{"compound": "Si2Se2SO", "space_group": "C2", "method": "AM05", "energy relative to the composition-weighted average of Si2S3O and Si2Se3O in their C2 forms [meV/atom]": 3.052}
{"compound": "zinc platinum silicide ZnPt2Si2", "space_group": "C2/m", "method": "MACE-MPA-0 (machine-learned potential)", "average volume per atom [Å3/atom]": 16}
{"compound": "niobium nickel aluminum germanide Nb2Ni4Al3Ge3", "space_group": "I4/mmm", "method": "DFT-HSE06", "calculated E_g [eV]": 0.0}
{"compound": "AlSiCN", "space_group": "P3m1", "system": "-2.4% biaxial strain in the (0001) plane", "method": "r2SCAN50", "calculated E_g [eV]": 6.7}
{"compound": "β-Mg2Si", "system": "-1.2% uniaxial deformation along [001]", "method": "DFT-PBEsol", "average volume per atom [Å3/atom]": 21, "lab value": "unstrained Mg2Si (Fm-3m): volume 21.22 Å³/atom (diffraction)"}
{"compound": "CuAl2AsS2", "space_group": "I-4m2", "method": "DFT-PBEsol", "effective mass of electrons [m0]": 0.26}
{"compound": "mercury indium bismuth selenide HgIn4Bi4Se", "space_group": "R3m", "method": "HISS", "average volume per atom [Å3/atom]": 36}
{"compound": "lutetium nickel silicide LuNi2Si2", "space_group": "I4/mmm", "method": "r2SCAN+rVV10", "average volume per atom [Å3/atom]": 14}
{"compound": "strontium calcium zinc chloride SrCaZn2Cl8", "space_group": "I-4", "method": "DD-PBE0", "calculated E_g^dir [eV]": 7.356}
{"compound": "Hg4SSe3", "space_group": "P-43m", "method": "DFT-PBEsol", "remark": "without LO-TO splitting", "highest-frequency Γ mode without LO–TO splitting [cm-1]": 236}
{"compound": "barium lead vanadium oxide BaPb2V6O18", "space_group": "C2", "method": "DFT-r2SCAN", "ΔE_f [eV per atom]": -2.5}
{"compound": "cobalt aluminum silicide Co2AlSi2", "space_group": "P-3m1", "method": "DFT-HSE06", "lowest q = 0 optical phonon frequency ν_opt (minus sign if imaginary) [cm-1]": 233.9}
{"compound": "tungsten vanadium molybdenum carbide W2VMoC4", "space_group": "R3m", "system": "in the Ti2VMoC4 lattice", "method": "BEEF-vdW", "calculated E_g [eV]": 0.0}
{"compound": "scandium platinum sulfide ScPt5S", "space_group": "P4/mmm", "method": "DFT-PBEsol", "ΔE_f [eV per atom]": -0.6}
{"compound": "CaZn2Si2", "space_group": "I4/mmm", "method": "PET-MAD-S 1.6 (machine-learned potential)", "lowest q = 0 optical phonon frequency ν_opt (minus sign if imaginary) [cm-1]": -34.59}
{"compound": "L12 TiAl3", "method": "PBEsol+DMFT", "maximum dynamically screened moment of a d shell in the paramagnetic state [Bohr magnetons]": 0.174, "max. d-shell μ_inst [Bohr magnetons]": 1.657, "quasiparticle mass enhancement": 1.132}
{"compound": "Sc6Sn2SiTe3", "space_group": "C2/m", "method": "PET-OMAD-S (machine-learned potential)", "G_Hill [GPa]": 36.93, "Young's modulus (Voigt–Reuss–Hill average) [GPa]": 93.45, "highest Γ-point phonon frequency of the simulation cell [cm-1]": 314.3, "energy relative to the composition-weighted average of Sc2SiTe and Sc2SnTe in their R-3m forms [meV/atom]": 7.200, "ν (Hill average)": 0.265, "v_L (polycrystal) [km/s]": 4.656}
{"compound": "Pb3Ge7", "space_group": "R3m", "method": "MS-PBEl", "calculated E_g [eV]": 0.0}
{"compound": "Sn5SSe4", "space_group": "I4/mmm", "method": "DFT-HSE06", "remark": "without LO-TO splitting", "highest-frequency Γ mode without LO–TO splitting [cm-1]": 179}
{"compound": "Ga3AlAs2Bi2", "space_group": "Cmm2", "system": "in the Ga3AlAs2Sb2 lattice", "method": "WC", "D(E) averaged from about 0.2 eV below to about 0.2 eV above E_F [states/eV per atom]": 0.027}
{"compound": "gold indium sulfide AuInS2", "space_group": "P42/m", "method": "MACE-MPA-0 (machine-learned potential)", "elastic stiffness c44 [GPa]": 4.28, "ν (Hill average)": 0.247, "v_L (polycrystal) [km/s]": 1.826, "shear sound speed (polycrystalline) [km/s]": 1.058, "elastic Debye temperature θ_D [K]": 108.5}
{"compound": "Pb3GeSe4", "space_group": "P4/mmm", "method": "MS-B86bl", "ΔE_f [eV per atom]": -0.4}
{"compound": "Ca2AsN3", "space_group": "Cmc21", "method": "DFT-PBEsol", "average volume per atom [Å3/atom]": 15}
{"compound": "stishovite (SiO2)", "method": "mBEEF", "calculated E_g [eV]": 6.6, "lab value": "optical gap 8.75 eV (single crystal, 290 K, optical absorption threshold)"}
{"compound": "orthorhombic NiGe", "system": "-1% uniaxial deformation along [001]", "method": "DFT-HSE06", "D(E) averaged from about 0.2 eV below to about 0.2 eV above E_F [states/eV per atom]": 0.191, "energy difference ΔE with respect to the unstrained lattice [meV/atom]": 0.509, "uniaxial stress (+ tensile, − compressive) [GPa]": -1.226}
{"compound": "calcium gallium hydride CaGaH5", "space_group": "P21", "method": "DFT-r2SCAN", "remark": "doubtful", "average nearest-neighbor distance [Å]": 1.802, "minimum first-shell coordination distance d_min of H [Å]": 1.556}
{"compound": "strontium gallium oxide SrGa4O7", "space_group": "C2/c", "system": "+1.5% uniaxial deformation along [010]", "method": "DFT-PBEsol", "calculated E_g [eV]": 2.5}
{"compound": "Nb10MnRe intermetallic", "space_group": "I4/mmm", "method": "DFT-r2SCAN", "lowest q = 0 optical phonon frequency ν_opt (minus sign if imaginary) [cm-1]": 75.27}
{"compound": "Sc2RuIn intermetallic", "space_group": "P4/mmm", "system": "6 GPa", "method": "MS2", "calculated E_g [eV]": 0.0}
{"compound": "Cd3Zn2Se2Te3", "space_group": "Imm2", "system": "-1% biaxial strain in the (010) plane", "method": "DFT (LDA)", "calculated E_g [eV]": 0.5}
{"compound": "Ga2Al2N3P", "space_group": "Cmm2", "method": "DFT-r2SCAN", "unit-cell edge length a [Å]": 6.611, "lattice parameter b [Å]": 6.704, "lattice parameter c [Å]": 4.683, "mass per unit volume [g cm⁻³]": 4.263, "average nearest-neighbor distance [Å]": 1.994, "minimum first-shell coordination distance d_min of P [Å]": 2.194}
{"compound": "NbIrTiAl intermetallic", "space_group": "F-43m", "method": "r2SCAN+SOC", "remark": "not the ground state", "D(E) averaged from about 0.2 eV below to about 0.2 eV above E_F [states/eV per atom]": 0.325, "maximum atom-resolved spin moment [Bohr magnetons]": 1.567, "largest orbital moment magnitude on any atom [Bohr magnetons]": 0.022}